First-principles data

orthorhombic BeCsF3 (space group P2_12_12_1); r2SCAN meta-GGA; atomic volume: 18.3 Å³/atom [experiment: BeCsF3 (Pnma): volume 18.54 Å³/atom (diffraction)]
tetragonal In3Zr (space group I4/mmm), V_In^0 (site 1 of 2), 36-atom cell; r2SCAN meta-GGA; average outward displacement of the defect's nearest neighbors: -0.053 Å; maximum atomic displacement in the host lattice: 0.112 Å
(11-20) rhombohedral Au2Pd surface (space group R-3m), 7.1 Å film; DFT (PBEsol); calculated energy gap: 0.00 eV
tetragonal AgMg3Ba4 (space group P4/mmm); MACE-MPA-0 (machine-learned potential); polycrystalline shear modulus in the Voigt-Reuss-Hill approximation: 11.90 GPa; Young's modulus (Voigt–Reuss–Hill average): 29.14 GPa; c11: 29.58 GPa; c12: 11.55 GPa; c13: 12.60 GPa; c33: 26.07 GPa
orthorhombic GaYMgS4 (space group Imma), V_S^0 (next to 1 Ga, 1 Mg and 2 Y), 28-atom cell; M06; calculated largest gap near EF: 1.781 eV; calculated ε(lowest unoccupied) − ε(highest occupied): 1.781 eV
monoclinic In7AlCu4Fe2 (space group C2); r2SCAN meta-GGA; enthalpy of formation: 0.07 eV atom⁻¹
(110) tetragonal AlNiPt2Co2 surface (space group P4mm), 3.8 Å film; HSE06 hybrid DFT; magnetic moment per atom: 0.92 Bohr magnetons per atom
(101) bct tin surface (space group I4/mmm), 15.4 Å film; DFT (PBEsol); E_vac − EF: 4.01 eV [experiment: Sn (γ): work function 4.38 eV (outgassed surface, photoelectric threshold)]
hexagonal VTaNa2Se4 (space group P-6m2); DFT (PBEsol); bulk modulus B0: 68 GPa
rhombohedral CuLi4Cl5 (space group R3m), Br_Cl (site 5 of 5), 6.67% Br; DSH (remark: doubtful: differences from other cells or methods may come from unequal k-meshes, smearings or other settings); calculated largest gap near EF: 6.549 eV; calculated ε(lowest unoccupied) − ε(highest occupied): 6.549 eV
hexagonal Cr6MgP4 (space group P-6m2); TASK; density of states within about 0.4 eV of the Fermi energy: 0.640 states/eV per atom; DOS spin polarization near EF: 16.64 %; highest spin magnetic moment among all atomic sites: 2.295 μ_B
orthorhombic NiPt4Fe5 (space group Pmmm); HISS; magnetic moment per atom: 1.84 Bohr magnetons per atom
Cr3Al4 (space group I4/mmm), (100) surface, 6.0 Å film; DFT (PBEsol); ⟨dNN⟩: 2.437 Å; height difference between the highest and lowest nuclei in the film: 5.144 Å
hexagonal Al3In2RhY3 (space group P-62m); r2SCAN+SOC; atomic volume: 21.8 Å³/atom
hexagonal PtLaAs (space group P6_3/mmc), Ge_As, 1 in 12; vdW-DF-cx; density of states within about 0.4 eV of the Fermi energy: 0.315 states/eV per atom
(010) monoclinic AlNi2P surface (space group P2_1/c), 8.2 Å film; DFT (PBEsol); density of states within about 0.2 eV of the Fermi energy: 0.545 states/eV per atom
(100) tetragonal Cu2MgSiSe4 surface (space group I-42m), 5.7 Å film; r2SCAN meta-GGA (remark: doubtful: the cells may differ in a second way, such as a distortion that only some of them made, so their differences needn't come from the stated change); surface energy per unit area: 0.42 J/m^2
LaY4P5 (space group Immm), (100) surface, 8.0 Å film; DFT (PBEsol); E_vac − EF: 3.62 eV
orthorhombic CoGeTe (space group Pbca), Te_Ge^0, 24-atom cell; DFT-LDA; calculated ε(lowest unoccupied) − ε(highest occupied): 0.000 eV
rutile VO2 (space group P42/mnm), La substituting for V, 1 in 8; DFT (PBEsol); energy of substitution: -0.59 eV
orthorhombic ZnCd2S3 (space group Pmn2_1), V_Cd^0 (site 2 of 2), 24-atom cell, from the pure elements; r2SCAN meta-GGA; defect formation enthalpy ΔHf: 4.44 eV
tetragonal SnLa6Ge (space group P4/mmm), V_La^0 (next to 8 La and 4 Sn), 32-atom cell, from the pure elements; mBEEF (remark: doubtful: it includes the strain energy of another functional's geometry); defect formation enthalpy ΔHf: 1.33 eV
triclinic In4Au4Te3Se5 (space group P1); DFT (PBEsol); atomic volume: 29.8 Å³/atom
(100) tetragonal RhLaMgSi2 surface (space group I-4m2), 10.3 Å film; HISS; calculated energy gap: 0.00 eV